HSE06+D3(BJ) gives NbS2 (space group R-3m, No. 166) a mean atomic volume of 18.4 A^3/atom.
HSE06 gives NaBiSTe (space group R3m, No. 160) a mean atomic volume of 28.2 A^3/atom.
BLYP gives ordered Cd0.25Hg0.75S (space group P-43m, No. 215) a shear modulus (VRH average) of 15.60 GPa, an isotropic Young's modulus in the Voigt–Reuss–Hill (VRH) scheme of 41.65 GPa, a stiffness matrix element C11 of 53.55 GPa, a stiffness matrix element C12 of 36.37 GPa, a stiffness matrix element C44 of 23.24 GPa and a VRH Poisson's ratio of 0.335.
PET-OMat-S (machine-learned potential) gives TiRuPd2Si5 (space group P3m1, No. 156) a formation enthalpy of -0.36 eV atom⁻¹.
PBEsol predicts that Ni4Cu3 (space group I4/mmm, No. 139) (ε_biax = -0.75% in the (001) plane) has a calculated band gap of 0.00 eV.
PET-OMat-S (machine-learned potential) gives ordered CdS0.4Se0.6 (space group I4/mmm, No. 139) (-3.6% axial strain in the [001] direction) a mean atomic volume of 22.3 A^3/atom.
r²SCAN gives Ca3Ti2O7 (space group Cmc21) (-0.75% biaxial strain in the (001) plane) a maximum first-shell bond length around oxygen of 2.007 Å and a lattice strain Δd/d_0 of the (001) planes of 0.714 %.
PET-OMat-S+D3(BJ) (machine-learned potential) gives Sr3SiO (space group Imma, No. 74) (ε_biax = -0.5% in the (100) plane) a mean atomic volume of 24.9 A^3/atom. In experiments on unstrained Sr3SiO (Pnma), the volume is 25.54 Å³/atom (diffraction).